First-principles data

- ordered CoGa0.5Al0.5 [P4/mmm, No. 123], (1 1 0) slab, thickness t = 4.0 Å: DFT-LDA density of states within about 0.2 eV of the Fermi level 1.477 states/eV per atom
- ordered Ge0.5Si0.5O2 [C2221, No. 20], gallium dopant on a germanium site, 1 in every 4 substituted: WC (remark: doubtful: it includes the strain energy of another functional's geometry) substitution energy 2.38 eV
- Ge4STe3 [Pm]: DFT-LDA volume 24.6 Å³/atom
- ZnSe2O5 [Pbcn, No. 60], neutral oxygen vacancy defect (site 2 of 3), 32-atom simulation cell: DFT (PBEsol) calculated widest gap near the Fermi level 1.646 eV, calculated gap between filled and empty levels 1.646 eV
- ordered Hf0.5Ti0.5Si [Pmn21, No. 31], (0 1 0) slab, thickness t = 6.6 Å: PET-OMAD-S (machine-learned potential) surface energy 2.56 J/m2
- Ga2NAs [P3m1, No. 156], germanium dopant on an arsenic site (site 1 of 2), dopant: Ge, 12.5%: DFT (PBE) lattice constant a 3.609 Å, lattice constant c 12.27 Å, mean distance from the doped site to its 4 nearest neighbours 2.413 Å, change in volume per atom -0.434 %
- NiAs-type NiBi [P63/mmc]: DFT (PBEsol) density of states within about 0.2 eV of the Fermi level 0.627 states/eV per atom, mean Fermi velocity 6.264 10⁵ m/s
- ordered TiSi0.5Ge0.5 [Cmmm, No. 65]: DFT (PBE) (remark: doubtful: it includes the strain energy of another functional's geometry) energy of formation -0.48 eV/atom
- half-Heusler HfNiSi: SevenNet-0 (machine-learned potential) volume 16.3 Å³/atom
- Mg3ZnIn2 [Amm2]: PET-MAD-S 1.6 (machine-learned potential) volume 21.2 Å³/atom
- Tl3AsSe2S [Cm]: DFT (PBE) calculated widest gap near the Fermi level 0.942 eV, calculated gap between filled and empty levels 0.942 eV
- ThTc2Si2 [I4/mmm, No. 139], germanium dopant on a silicon site, ε_biaxial = +1.6%, strain plane (001) in the ordered-cell basis, doping level 1/10: MACE-MPA-0 (machine-learned potential) substitution energy 0.60 eV
- α-Tb: DFT (PBEsol) volume 29.1 Å³/atom; vs measured: volume 32.13 Å³/atom (diffraction)
- ordered In0.5Ga0.5S0.5Se0.5 [R3m, No. 160], freestanding sheet, 3-layer slab: PBE0@PBE (remark: doubtful) electron affinity 4.20 eV
- ordered Sn0.25Si0.75 [Cmcm, No. 63], (0 0 1) slab, 4.0-Å-thick slab passivated with hydrogen: HSE06@PBE ionization energy 5.42 eV
- SbGaSe2Te [R3m]: PBE+D3(BJ) lattice constant a 3.928 Å, lattice constant c 28.07 Å